PBE run on Ag3Ni3Sn2 (Pmm2, #25) finished: ρ_calc = 9.494 g/cm^3, ⟨dNN⟩ = 2.746 Å, unit-cell edge length a = 4.506 Å, lattice parameter b = 5.781 Å, unit cell dimension c = 4.949 Å, ⟨d⟩ from the Ni site to its 12 NNs = 2.825 Å
PET-OMat-S (machine-learned potential) run on Ti3WSi8 (Amm2, #38) finished: mean atomic volume = 14.3 Å^3/atom
r2SCAN run on ScCuSTe (Pmm2, #25), -1% strain applied along the [001] axis finished: minimum optical phonon frequency ω_min at the Γ point (imaginary modes negative) = 71.86 1/cm
PET-OMAD-S (machine-learned potential) run on Li13Sn5 (P-3m1, #164) finished: mean atomic volume = 17.5 Å^3/atom; vs experimental value: volume 18.20 Å³/atom (diffraction)